{"compound": "ordered Na0.5Li0.5CaSb0.5P0.5", "space_group": "Pm", "method": "PET-MAD-S 1.6 (machine-learned potential)", "shear modulus (Hill average) [GPa]": 17.54, "Young's modulus (Hill average) [GPa]": 45.08, "highest zone-centre vibration of the computed cell [cm⁻¹]": 326.7, "Poisson's ratio (Hill average)": 0.285, "longitudinal speed of sound in a polycrystal [km/s]": 4.716, "transverse speed of sound in a polycrystal [km/s]": 2.585}
{"compound": "Cu2TlCsBr2Cl2", "space_group": "C2", "method": "BEEF-vdW", "hole mass (harmonic mean over directions) [m_e]": 2.650}
{"compound": "ordered Ba0.25Sr0.75TiO3", "space_group": "P4/mmm", "method": "HSE", "computed smallest direct gap [eV]": 3.503, "measured": "Ba0.25Sr0.75TiO3 (alloy, Pm-3m): band gap = 3.4 eV (film, UV-vis spectrophotometry)"}
{"compound": "Pt9TiHf2", "space_group": "P-3m1", "system": "-0.75% biaxial strain in the (0001) plane", "method": "r²SCAN", "volume [Å³/atom]": 15.6}